PdAu [Pm-3m, #221]
functional: PBEsol
average volume per atom: 15.8 Å³/atom

perovskite-type RbNbO3 [Amm2], -4.5% biaxial strain in the (001) plane
functional: PBEsol
average volume per atom: 12.7 Å³/atom
experiment: unstrained RbNbO3 (Amm2): volume = 13.63 Å³/atom (300 K, diffraction)

YSc3Ga2N6 [Pmm2, #25]
functional: PET-MAD-S 1.6+D3(BJ) (machine-learned potential)
average volume per atom: 11.2 Å³/atom

Ca2InCoO5 [Cc, #9]
functional: PBE+U
average volume per atom: 13.2 Å³/atom

In3AlP4 [P-43m, #215]
functional: r2SCAN+D3(BJ)-ATM
average volume per atom: 24.1 Å³/atom

GeSi2 [Imma], at 6 GPa
functional: GFN1-xTB (tight binding)
average volume per atom: 21.3 Å³/atom

LaYCuS4 [I4mm, #107], at 5 GPa
functional: PBEsol
average volume per atom: 18.8 Å³/atom

SiSn [F-43m]
functional: PBE
average volume per atom: 27.9 Å³/atom

Mg6ZnS7 [R-3m, #166]
functional: PBE
average volume per atom: 17.7 Å³/atom

sulvanite Cu3NbTe4 [P-43m, #215]
functional: MACE-MPA-0+D3(BJ) (machine-learned potential)
average volume per atom: 25.2 Å³/atom

TaWSSe3 [Pm], -1.5% uniaxial strain along [100]
functional: r2SCAN+D3(BJ)
average volume per atom: 20.5 Å³/atom

V2CO [R-3m], at 6 GPa
functional: PBEsol
average volume per atom: 8.8 Å³/atom